| Compound | Symmetry | System | Theory | Remark | Volume [Å³ per atom] | measured |
|---|---|---|---|---|---|---|
| NbMo4Si | Amm2 | - | r²SCAN | - | 15.4 | - |
| CoNi3Mn2 | P3m1 | - | HSE06 | doubtful | 13.5 | - |
| C4O6 | P2_1/c | under 8 GPa | r2SCAN+D4 | - | 8.8 | - |
| SrCuRuGe2 | I-4m2 | - | HSE06 | - | 18.9 | - |
| Cu3As2O8 | P-1 | - | HSE06 | not the ground state | 12.3 | Cu3As2O8 (P21/c): volume 11.85 Å³/atom (diffraction) |
| TaTiZn4 | Pmmm | - | PBEsol | - | 14.7 | - |
| PtAu2Hg | Cmm2 | - | PET-OMat-S (machine-learned potential) | - | 18.1 | - |
| ScSi2NbO8 | I-4m2 | - | r²SCAN | - | 10.4 | - |
| ZrTiPd2Cu2In2 | P-4m2 | - | SG4 | - | 16.1 | - |
| Zn4SeS3Cl4 | P1 | - | PBEsol | - | 22.4 | - |
| LiZrRhSn | F-43m | - | SG4 | - | 16.4 | - |
| Na2CsNbO4 | I-42m | - | MACE-MPA-0 (machine-learned potential) | - | 18.9 | - |
| NbTi3CN3 | P3m1 | - | r2SCAN+D3(BJ)-ATM | - | 10.2 | - |
| LaAuGe | P-6m2 | - | HSE06 | - | 24.1 | LaAuGe (P63mc): volume 23.45 Å³/atom (diffraction) |
| Al4P2AsSb | Amm2 | under biaxial strain of +1.5% in the (001) plane | LDA | - | 22.9 | - |
| chalcopyrite CuBS2 | - | - | PBEsol | - | 13.8 | - |
| hexagonal perovskite caesium magnesium chloride | - | - | LDA | - | 24.9 | - |
| TaNbO2Br4I2 | Cm | -0.8% axial strain in the [001] direction | r2SCAN+rVV10 | - | 27.6 | - |
| rock-salt scandium(III) nitride | - | - | PET-MAD-S 1.6 (machine-learned potential) | - | 11.2 | volume 11.46 Å³/atom (diffraction) |
| SrTiO3 | R-3c | - | AM05 | - | 11.9 | SrTiO3 (Pm-3m): volume 11.85 Å³/atom (diffraction) |
| Al7N4Sb3 | R3m | - | SevenNet-0 (machine-learned potential) | - | 16.8 | - |
| IrPtSn4 | P4/mmm | - | LDA | - | 21.2 | - |
| In3BSbAs3 | R3m | - | PET-OMat-S (machine-learned potential) | - | 26.8 | - |
| PbSi4C5 | I-4m2 | - | r²SCAN | - | 11.7 | - |